Calculated properties

We ran B3PW91 on CuAgGa2Br8 [C2] (at 6 GPa) and found that its theoretical smallest direct gap is 3.724 eV.
We ran SOGGA11 on CdHg4SeTe4 [#160] (ε_biax = +4.5% in the (11-20) plane, all other strains zero) (remark: doubtful: the gap is so narrow that the bands may be crossed or inverted) and found that its theoretical smallest direct gap is 0.099 eV.
We ran DD-RSH-CAM on LuCuO2 [#194] ((10-10) plane strained biaxially by -1.5%) and found that its theoretical smallest direct gap is 5.171 eV.
When YScN2 [#12] is calculated with HSE, the theoretical smallest direct gap is 1.549 eV and the orientationally averaged effective hole mass (harmonic average) is 0.363 m_0.
When ScGe2NbO8 [#119] (at the lattice parameters of YGe2NbO8) is calculated with WC, the theoretical smallest direct gap is 2.983 eV.
When SrAg2Te2 [P-3m1] (on the lattice of CaAg2Te2) is calculated with GGA-PBEsol, the theoretical smallest direct gap is 0.947 eV.
When Al2S2Te [I41md] is calculated with HSE, the theoretical smallest direct gap is 3.710 eV.
When B2S3 [Cmc21] (+0.5% uniaxial strain along [100]) is calculated with HSE, the theoretical smallest direct gap is 3.057 eV.
When B2CTe [#122] is calculated with M05, the theoretical smallest direct gap is 1.458 eV.
We ran N12 on α-Bi2SeO5 [Aem2] and found that its theoretical smallest direct gap is 3.123 eV.
When Cs2Sr2PBi [#99] ((100) plane strained biaxially by -1.5%) is calculated with HSE12, the theoretical smallest direct gap is 1.760 eV.
When Al2PAs [#156] ((0001) plane strained biaxially by -1.2%) is calculated with GGA-PBEsol, the theoretical smallest direct gap is 2.038 eV.
We ran DSH on SrP2O6 [#162] and found that its theoretical smallest direct gap is 10.01 eV.
We ran optB88-vdW on AlGa2SbO7 [#8] and found that its theoretical smallest direct gap is 2.153 eV.
When MgGaScSe2Te2 [#5] is calculated with HISS, the theoretical smallest direct gap is 2.280 eV.
When SrBrI [C2/m] is calculated with HSE, the theoretical smallest direct gap is 5.079 eV. In the lab, SrBrI (Pnma) shows an optical gap of 5.7 eV (78 K).
When Mg5ZnO6 [#164] is calculated with DD-r²SCANH, the theoretical smallest direct gap is 7.161 eV.
We ran HSE on TlAlPAs [#115] and found that its theoretical smallest direct gap is 0.892 eV.
We ran HSE06+D3(BJ) on HfSSe [#156] ((0001) plane strained biaxially by -0.8%) and found that its theoretical smallest direct gap is 1.721 eV, its strain energy per atom is 1.649 meV per atom and its mean in-plane stress σ∥ (positive = tensile) is -1.411 GPa.
When Bi3AlSe6 [#160] is calculated with r²SCAN+D4, the theoretical smallest direct gap is 0.930 eV.
When Rb2Li2TeSe [#74] (+2% [001] uniaxial strain, lateral dimensions fixed) is calculated with r²SCAN, the theoretical smallest direct gap is 2.746 eV.
When 1T-SnSe2 [P-3m1] is calculated with DD-r²SCANH, the theoretical smallest direct gap is 2.115 eV. When it is measured, the smallest direct gap is 1.62 eV (CdI2 type, single crystal, 300 K, forbidden direct transitions, optical absorption edge).
When CaAg2GeS4 [#23] (-0.75% strain applied along the [100] axis) is calculated with HSE, the theoretical smallest direct gap is 1.767 eV.
We ran rVV10 on ZrHf2S2Se4 [#156] and found that its theoretical smallest direct gap is 0.922 eV.
When Cs2HgClBr3 [Immm] is calculated with AM05, the theoretical smallest direct gap is 2.055 eV.
When GaB2P3 [P3m1] (+1.6% biaxial strain in the (0001) plane, other dimensions held) is calculated with r²SCANh, the theoretical smallest direct gap is 1.980 eV, the strain energy per atom is 6.863 meV per atom and the mean in-plane stress σ∥ (positive = tensile) is 4.807 GPa.
We ran HSE12 on LaAlGa2O6 [#148] and found that its theoretical smallest direct gap is 6.106 eV.
We ran mBJ on RbInF2Cl2 [#123] and found that its theoretical smallest direct gap is 5.864 eV.
We ran TASK on LuScAs2O8 [#119] and found that its theoretical smallest direct gap is 5.613 eV.
When Sr2InTaO6 [Fm-3m] is calculated with SCAN, the theoretical smallest direct gap is 4.848 eV. Experimentally, Sr2InTaO6 (P21/c) has a band gap of 3.84 eV (powder, diffuse reflectance).
When MgBeZn4Te6 [#156] is calculated with revM06, the theoretical smallest direct gap is 4.023 eV.
We ran DFT-LDA on zinc-blende CdS [F-43m] (+2% uniaxial strain along [110]) and found that its theoretical smallest direct gap is 0.744 eV. In experiments on unstrained CdS (sphalerite, F-43m), the band gap is 2.4 eV.